How well do first-principles methods describe C23H25NO4 (P-1)?

Volume
- calculated, HSE06+D3: 9.327 Å³/atom
- calculated, PET-MAD-S 1.6+D3(BJ) (machine-learned potential): 9.318 Å³/atom
- calculated, r2SCAN+D3(BJ): 9.239 Å³/atom
- measured: 9.66 Å³/atom (173 K, diffraction)